Calculated properties

MoO₂Cl₂·H₂O in Pmn2₁, orthorhombic by r²SCAN -> volume 15.7 Å³/atom; vs observed: volume = 15.51 Å³/atom (diffraction)
calcium carbonate in P1̄, triclinic by r²SCAN -> density 2.77 g/cm³, energy above competing phases 7 meV/atom, cohesive energy 6.07 eV/atom; vs observed: CaCO3 (R-3c): cohesive energy = 2849.3 kJ/mol (298.15 K, enthalpy of atomisation at 298 K); CaCO3 (calcite, R-3c): density = 2.711 g/cm³ (specific gravity)